{"compound": "bare cubic TaN(100), distorted", "system": "surface Ta atom (bonded to 5 N, and to N of the adsorbate; 0.6 Å below the adsorbate-free surface's top heavy atom; one of 2 alike) beside intact adsorbed SiMe2(NMe2)2, coverage 0.65 per nm²", "method": "PBEsol ΔSCF on r2SCAN+rVV10 geometries", "remark": "its lab check passed, but had no case like this; the thin slab distorts; the surface is metastable, as it has a lower form; partly dissociated, with a bond stretched by over 18%; the slab is probably too thin, so it may be 0.4 eV off", "Ta 4f7/2 BE shift from the substrate signal [eV]": -0.24}
{"compound": "one Ni adatom on free-standing monolayer 1T-PtSe2 with one Pt vacancy", "method": "HSE06+rVV10 on r2SCAN+rVV10 geometries", "remark": "the same calculation in r2SCAN+rVV10 missed its lab check; a much deeper state that heals the lattice may be missing; a lower state that displaces an atom of the sheet isn't counted", "binding energy at the most stable site, relative to the free atom (positive = bound) [eV]": 4.11}
{"compound": "5-atom Ir cluster on the bare m-HfO2(-111) surface", "system": "most favorable adsorption geometry found, cluster unreacted with the surface", "method": "DFT (PBEsol)", "remark": "the same calculation in r2SCAN+rVV10 missed its lab check", "energy per atom above the bulk-metal reference [eV]": 2.57, "average binding energy per atom of the supported cluster, free-atom reference (positive = bound) [eV]": 5.80}
{"compound": "Si(100)-(2×1) surface with every surface dimer terminated by one H per atom", "system": "etch step (*Si)2SiF2 + HF(g) + NH3(g) → (*Si)SiF3 + *SiH + NH3(g) (HF breaking the Si-Si back bond, with NH3 as the proton's relay; once the site has reacted with 1 HF), 1.18 nm² surface cell", "method": "RPBE//r2SCAN+rVV10", "remark": "r2SCAN+rVV10 missed its lab check on barriers", "activation energy from the adsorbed state [eV]": 0.81, "E_TS relative to the separated reactants [eV]": 0.52, "reverse activation energy from the adsorbed products [eV]": 1.16}
{"compound": "tungsten", "space_group": "Im-3m, no. 229", "system": "Se_W at the unstable stacking fault along the 1/2[11-1] slip path on (112)", "method": "r2SCAN meta-GGA", "Bader charge on Se at the site closest to the fault plane [e]": -0.85, "nearest-neighbour distance of Se at the site closest to the fault plane [Å]": 2.652, "net atomic charge of Se from Bader analysis, far from the fault [e]": -0.74, "d_NN(Se) far from the fault [Å]": 2.76, "V_rel (far from the fault) [Å3]": -0.2}
{"compound": "barium titanate", "space_group": "P4mm, no. 99", "system": "tetragonal perovskite structure, in tension along [110], other stresses relaxed", "method": "r2SCAN meta-GGA", "remark": "in r2SCAN the structure is unstable, or nearly so, even before it's strained", "σ_true (tension, ε = 45%) [GPa]": 51.5, "σ_true (tension, ε = 47.5%) [GPa]": 51.2, "σ_true (tension, ε = 50%) [GPa]": 50.9, "σ_true (tension, ε = 52.5%) [GPa]": 50.2}
{"compound": "B2 IrAl", "space_group": "Pm-3m, no. 221", "method": "rev-vdW-DF2 in VASP", "heat of formation [eV atom⁻¹]": -0.93, "observed": "formation enthalpy = -185 kJ/mol (give or take 0.018, by direct synthesis calorimetry)"}
{"compound": "amorphous mixed oxide of indium, gallium and zinc in the atomic proportions 10:1:1", "system": "O atom (bonded to 3 In and 1 Ga; 3.68 Å from the defect) at interstitial H (charge -1; as H on metal; nearest metals In at 1.9 Å, In at 2.3 Å, In at 2.9 Å, Ga at 3.1 Å and Ga at 3.4 Å)", "method": "r2SCAN meta-GGA", "remark": "such values missed their lab check; a learned potential made the glass; usually not the lowest form at this charge", "¹⁷O C_Q [MHz]": 2.18, "quadrupolar asymmetry": 0.69}